With the RPA on a second structure type (on r2SCAN's orbitals), we obtain for cubic Sr2Rh (Fm-3m) a RPA total energy of the rutile-type polymorph relative to this structure of 9 meV atom⁻¹ and an absolute value of the energy difference ΔE with respect to the rutile-type polymorph in the random-phase approximation of 9 meV atom⁻¹.

Calculations on D022 TaPd3 (I4/mmm) with r²SCAN yield a volume of 15.2 Å³ per atom. Experiment gives TaPd3 (I4/mmm) a volume of 15.01 Å³/atom (diffraction).

Calculations on full-Heusler Co2TiSn with r²SCAN yield a largest atom-resolved magnetic moment of 1.25 Bohr magnetons, a net magnetization of 0.42 T, a magnitude of the spin polarisation of the Fermi-level density of states of 100 % and an energy of the lowest non-ferromagnetic order relative to the ferromagnetic state of 122 meV per magnetic atom. As measured, it has an ordered moment of 1.03 μB (for Co, Moment per Co) and a saturation moment per atom of 0.5275 μB.

Calculations on the (111) facet of tetragonal PbTe2 (I4/mcm) with r2SCAN+rVV10 yield a surface energy γ of 0.38 J/m2.

Calculations on orthorhombic SZO (Pnma) with r²SCAN yield a calculated band gap Eg of 4.29 eV.

With r²SCAN, we obtain for AgIn5S8 (Pmma) (no spin) a volume of 23.1 Å³ per atom.

With r²SCAN, we obtain for covellite CuS (P63/mmc) a net magnetic moment μ of 0.00 Bohr magnetons per atom.

With r2SCAN+U+rVV10, we obtain for triclinic Co2P3O10 (P-1) a calculated band gap Eg of 0.65 eV.

Calculations on orthorhombic La4SiO2 (Cmcm) with r²SCAN yield a bulk modulus B of 81 GPa.

Calculations on monoclinic SrB2S4 (P21/c) with diffusion Monte Carlo on cohesion (with LDA's fixed nodes) yield a diffusion Monte Carlo cohesive energy of 4.75 eV per atom.

With r2SCAN+U+rVV10, we obtain for orthorhombic NaTiF4 (Pbcn) a net magnetic moment μ of 0.00 Bohr magnetons per atom.

With the RPA on a second structure type (on r2SCAN's orbitals), we obtain for rock-salt LaSb (Fm-3m) a RPA total energy of the zinc blende (B3) polymorph relative to this phase of 654 meV atom⁻¹ and an absolute value of the energy difference with respect to the sphalerite-type structure in the random-phase approximation of 654 meV atom⁻¹.

Calculations on the (114) surface of Pd4InSi (Pnma) with r²SCAN yield a surface energy γ of 1.31 J/m2.

With r2SCAN+rVV10, we obtain for tetragonal PrCoB (P4/nmm) (remark: 4f moments left out; the magnetic order is undecided) a net magnetic moment μ of 0.10 Bohr magnetons per atom.

With HSE, we obtain for tetragonal ordered InAs0.5P0.5 (P-4m2) a calculated band gap Eg of 0.82 eV.

Calculations on tetragonal RbLiTe (P4/nmm) with r2SCAN+rVV10 yield an enthalpy of formation of -1.25 eV per atom.

Calculations on Cs2LiSbCl6 (Fm-3m) with HSE yield a calculated band gap Eg of 3.76 eV.

With r²SCAN, we obtain for trigonal BaRu2O6 (P-31m) an enthalpy of formation of -1.68 eV per atom.

With r²SCAN, we obtain for the (021) facet of orthorhombic NbV2C (Cmcm) a surface energy γ of 2.81 J/m2.

Calculations on tetragonal MgAs2 (I4122) with r2SCAN+rVV10 yield a net magnetic moment μ of 0.00 Bohr magnetons per atom.

Calculations on the (101) facet of double perovskite strontium copper tellurate with r²SCAN yield a valence band maximum below the vacuum level of 5.17 eV.

With r²SCAN, we obtain for the (100) surface of orthorhombic LaInO3 (Pnma) a surface energy γ of 1.16 J/m2.

Calculations on monoclinic AuGaI4 (P2/c) with HSE yield a calculated minimum direct energy gap of 2.59 eV.

Calculations on tetragonal TiGa2 (I41/amd) with the RPA on the bulk modulus (on r2SCAN's orbitals) yield a RPA bulk modulus of 113 GPa.